Simulation summary

FePt3 (I4/mmm), +1.5% biaxial strain in the (001) plane, other dimensions held; DFT-HSE06; density of states within about 0.2 eV of the Fermi energy: 0.575 states/eV per atom; spin polarisation of the electronic states near the Fermi level: -40.05 %; largest local magnetic moment (spin contribution): 3.759 μB; strain energy: 10.15 meV per atom; direction-averaged in-plane stress σ_ip (positive for tension): 7.106 GPa; vs lab value: unstrained FePt3 (Pm-3m): ordered moment 3.3 μB (for Fe, neutron diffraction)
RhNi7 (Fm-3m), -0.8% biaxial strain in the (001) plane; PBEsol+SOC; density of states within about 0.2 eV of the Fermi energy: 1.701 states/eV per atom; largest local magnetic moment (spin contribution): 0.761 μB; largest absolute orbital contribution to an atom's magnetic moment: 0.062 μB
ScPtAuCu (Pmmm), +0.75% biaxial strain parallel to (001); DFT-r2SCAN; density of states within about 0.2 eV of the Fermi energy: 0.634 states/eV per atom; mean Fermi speed: 4.091 10⁵ m/s; strain energy: 0.442 meV per atom; direction-averaged in-plane stress σ_ip (positive for tension): 0.989 GPa
PbHgZnTe3 (I4mm), at p = 1 GPa; DFT-r2SCAN; density of states within about 0.2 eV of the Fermi energy: 0.462 states/eV per atom